Computed values

Formula; Space group; System; Method; Result; lab value
H1 In1 S2; Pmn2_1, no. 31; -; r2SCAN; volume 19.9 Å³/atom; -
Cs4 O8 Th3; R-3m, no. 166; -; HSE06; calculated least direct gap 3.37 eV; -
K2PbO2; P-1; -; r²SCAN+rVV10; "hole mass in the heaviest direction 10.5 mₑ; holes' distance to the next band at their edge 0.33 eV; electrons' least distance to the next band, among the states near their edge 0.59 eV; holes' least distance to the next band, among the states near their edge 0.00 eV; distance from the electrons' edge to the other spin's 0.00 eV; distance from the holes' edge to the other spin's 0.00 eV"; -
B6 Co2 Gd1; Immm, no. 71; -; a learned potential, quasi-harmonic to first order, on a structure that the potential relaxed and DFT didn't; "mean linear thermal expansion at 300 K by a learned potential 6.8 10⁻⁶/K; mean linear thermal expansion from 300 to 1000 K by a learned potential 8.8 10⁻⁶/K; mean Grüneisen parameter at 300 K by a learned potential 1.48; thermal pressure coefficient at 300 K by a learned potential 4.56 MPa/K; thermal expansion along a at 300 K by a learned potential 9.4 10⁻⁶/K; thermal expansion along b at 300 K by a learned potential 4.4 10⁻⁶/K"; -
Ba2 Pd1; I4/mmm, no. 139; -; r2SCAN; resistivity at 300 K 75.2 μΩ cm; -
Rb1 Sc1 Te4; P4/nbm, no. 125; -; r2SCAN; electronic permittivity 11.00; -
1T-TiSeS; P3m1, no. 156; -; HSE06 with spin-orbit coupling; calculated band gap 0.00 eV; -
Cu1 Rb1 S3 Te1; P2_1/m, no. 11; -; r2SCAN; "density 3.47 g/cm³; energy above competing phases 75 meV/atom; cohesive energy 3.09 eV/atom"; -
Ga4 V2 Zn1; P4/mbm, no. 127; -; r²SCAN+rVV10; "highest plasma frequency of any direction 1.64 eV; difference between the highest and the lowest plasma frequency 0.20 eV"; -
Ca1 N1 Sr1; R3m, no. 160; -; r2SCAN; "phonon-limited resistivity at 300 K along the best direction 6.68 μΩ cm; ratio of the highest to the lowest resistivity by direction 18.23; phonon-limited resistivity at 77 K by Ziman's formula in r2SCAN 1.11 μΩ cm; rise of the phonon-limited resistivity with temperature at 300 K in r2SCAN 0.40 % per K; Drude lifetime of the electrons at 300 K in r2SCAN 68.1 fs; plasma energy in r2SCAN 2.72 eV"; -
Li3Pd2Bi2; P-4m2; -; r2SCAN; volume 18.9 Å³/atom; -
Cs2 F6 Lu1 Na1; Fm-3m, no. 225; -; r2SCAN; "electronic permittivity 2.25; lowest optical vibration at Γ 73 cm⁻¹; highest vibration at Γ, with the longitudinal shift 479 cm⁻¹"; -
Mg1 Sc1 Si1; P-62m, no. 189; -; r2SCAN; "largest atomic moment 0.39 μB; magnetisation 0.18 T; size of the spin polarisation at Fermi level 11 %; lead of parallel spins over the best other order 7 meV per magnetic atom"; -
CsTaTeO6; P312; -; at 0 K, r²SCAN; "largest clamped Pockels coefficient r 3.92 pm/V; largest clamped n³r over the permittivity along the field 2.47 pm/V; clamped n³r in the best direction 25.1 pm/V"; -
KLiCdSe2; P3m1; -; r²SCAN+rVV10; "density 4.08 g/cm³; energy above competing phases -18 meV/atom; cohesive energy 3.04 eV/atom"; -
chalcopyrite CuBS2; -; temperature: 300; Boltzmann equation in PET-MAD, on a structure that the potential relaxed and DFT didn't; "mean lattice thermal conductivity at 300 K by the Boltzmann equation in a learned potential 10.39 W/(m K); lattice thermal conductivity in its best direction at 300 K by the Boltzmann equation in a learned potential 11.59 W/(m K); lattice thermal conductivity in its worst direction at 300 K by the Boltzmann equation in a learned potential 9.79 W/(m K); ratio of the best direction's lattice thermal conductivity to the worst's at 300 K by the Boltzmann equation in a learned potential 1.18; mean lattice thermal conductivity with one isotope of each element at 300 K by the Boltzmann equation in a learned potential 10.54 W/(m K); mean width of the phonons, as a share of their frequency, at 300 K by the Boltzmann equation in a learned potential 1.6 %"; -
delafossite YCuO2; R-3m, no. 166; temperature: 300, grain: 20; Boltzmann equation in PET-MAD, on a structure that the potential relaxed and DFT didn't; "share of the lattice thermal conductivity that is tunnelling between modes at 300 K by the Boltzmann equation in a learned potential 0.0 %; share of the heat-carrying phonons' scattering that is by four-phonon collisions at 300 K by the Boltzmann equation in a learned potential 14 %; free path beyond which half of the heat is carried at 300 K by the Boltzmann equation in a learned potential 160.2 nm; mean lattice thermal conductivity in grains of 20 nm at 300 K by the Boltzmann equation in a learned potential 5.12 W/(m K)"; -
Ga2 Sb2 Te5; P3m1, no. 156; -; r²SCAN with spin-orbit coupling; "Rashba coefficient of the conduction edge in r2SCAN 0.22 eV Å; share of the conduction edge's spins on one axis in r2SCAN 50 %; overall share of the conduction edge's spins on one axis in r2SCAN 50 %; valley splitting of the valence edge in r2SCAN 0.000 meV"; -
C1 Ge1 N2; R-3m, no. 166; -; r²SCAN+D4; "density 3.55 g/cm³; energy above competing phases 485 meV/atom"; -
CdI3; Pmmn; -; r²SCAN+D4, from the optical spectrum; plasma energy of the free electrons 3.60 eV; -
Ca6 O8 Zr1; Fm-3m, no. 225; -; r2SCAN; formation energy -3.33 eV/atom; -
Li2 Te2 Zn1; Ibam, no. 72; -; r²SCAN+rVV10; volume 23.7 Å³/atom; -
In1 La1 Sb2; Cmcm, no. 63; -; r2SCAN; "phonon-limited resistivity at 300 K along the best direction 14.93 μΩ cm; ratio of the highest to the lowest resistivity by direction 53.35; phonon-limited resistivity at 77 K by Ziman's formula in r2SCAN 6.85 μΩ cm; rise of the phonon-limited resistivity with temperature at 300 K in r2SCAN 0.34 % per K; Drude lifetime of the electrons at 300 K in r2SCAN 8.6 fs; plasma energy in r2SCAN 4.22 eV"; -
BiAsO4; I41/a; -; r2SCAN; volume 12.7 Å³/atom; volume = 12.58 Å³/atom (diffraction)